DFT results

ferroelectric TaLiO$_{3}$ by PET-OMAD-S (machine-learned potential) → volume per atom 10.5 Å^3/atom; vs measured: volume 10.56 Å³/atom (diffraction)
ordered In$_{0.75}$Ga$_{0.25}$Te in P$\bar{1}$ by PET-OMat-S (machine-learned potential) → volume per atom 30.2 Å^3/atom
CdAg$_{2}$Li in Fm$\bar{3}$m by DFT (PBE) → volume per atom 18.1 Å^3/atom
Au in I4/mmm by DFT-LDA → volume per atom 16.7 Å^3/atom; vs measured: Au (Fm-3m): volume 16.96 Å³/atom (diffraction)
B$_{4}$N$_{3}$P in Cm by PET-MAD-S 1.6 (machine-learned potential) → volume per atom 7.4 Å^3/atom
WRuO4 in Cmmm by PET-OMAD-S (machine-learned potential) → volume per atom 10.8 Å^3/atom
Zn2SSe in R3m by DFT (PBEsol) → volume per atom 20.7 Å^3/atom
MgZn2-type Li$_{2}$Ca by r2SCAN meta-GGA → volume per atom 28.4 Å^3/atom; vs measured: volume 28.97 Å³/atom (diffraction)
Ta2VN3 in P-6 by DFT (PBEsol) → volume per atom 10.5 Å^3/atom
Ga3Al5As8 in Cm by DFT (PBE) → volume per atom 23.6 Å^3/atom
Pb2CdHg3Se2Te4 in Cm by PET-MAD-S 1.6 (machine-learned potential) → volume per atom 33.9 Å^3/atom
B11 CuTi by PET-OMat-S (machine-learned potential) → volume per atom 14.3 Å^3/atom; vs measured: volume 14.22 Å³/atom (diffraction)
ordered InBr$_{0.5}$I$_{0.5}$ in Amm2 by DFT-LDA → volume per atom 31.5 Å^3/atom
GeSb$_{2}$Se$_{4}$ in R3m by DFT-LDA → volume per atom 24.4 Å^3/atom
PdS$_{2}$ in Pbca by PET-OMAD-S (machine-learned potential) → volume per atom 18.6 Å^3/atom; vs measured: volume 18.99 Å³/atom (diffraction)
ordered FeSe$_{0.5}$Te$_{0.5}$ in Pmmn by DFT (PBEsol) → volume per atom 16.0 Å^3/atom
ZrCs$_{2}$Cl$_{6}$ in Fm$\bar{3}$m by PET-OMat-S (machine-learned potential) → volume per atom 34.7 Å^3/atom; vs measured: volume 31.31 Å³/atom (diffraction)
brookite TiO$_{2}$ by SevenNet-0 (machine-learned potential) → volume per atom 11.1 Å^3/atom; vs measured: volume 10.72 Å³/atom (diffraction)
PtIrSi$_{2}$ in Pmn2$_{1}$ by PET-MAD-S 1.6 (machine-learned potential) → volume per atom 14.6 Å^3/atom
Mg$_{3}$Be$_{2}$O$_{5}$ in Imm2 by DFT (PBEsol) → volume per atom 9.5 Å^3/atom
TaYO$_{4}$ in P2$_{1}$ by SevenNet-0 (machine-learned potential) → volume per atom 12.3 Å^3/atom; vs measured: TaYO4 (P2/c): volume 12.22 Å³/atom (diffraction)
ordered NiAl$_{0.5}$In$_{2.5}$ in P2/m by DFT (PBE) → volume per atom 20.6 Å^3/atom
Rb$_{2}$SbCl$_{6}$ in Fm$\bar{3}$m by DFT (PBEsol) → volume per atom 28.4 Å^3/atom; vs measured: volume 28.96 Å³/atom (293 K, diffraction)
A15 Nb3Al in Pm-3n by DFT (PBE) → volume per atom 17.5 Å^3/atom
ZnNiMn$_{2}$ in P4/mmm by PET-OMat-S (machine-learned potential) → volume per atom 13.1 Å^3/atom
GaInCdSe$_{4}$ in I$\bar{4}$ by SevenNet-l3i5 (machine-learned potential) → volume per atom 28.6 Å^3/atom
Sc$_{3}$GaSeTe$_{5}$ in Pm by DFT (PBE) → volume per atom 30.5 Å^3/atom
ordered CdS$_{0.6}$Se$_{0.4}$ in R3m by DFT (PBE) → volume per atom 27.5 Å^3/atom
ZrTiSi2 in Pmn21 by DFT (PBE) → volume per atom 16.3 Å^3/atom
AgAu$_{2}$PtPd$_{2}$ in Amm2 by PET-OMat-S (machine-learned potential) → volume per atom 16.6 Å^3/atom
alpha-cristobalite SiO2 in P41212 by Vashishta (force field) → volume per atom 13.5 Å^3/atom; vs measured: volume 14.36 Å³/atom (301 K, diffraction)
LaLuO3 in P3m1 by DFT (PBE) → volume per atom 14.6 Å^3/atom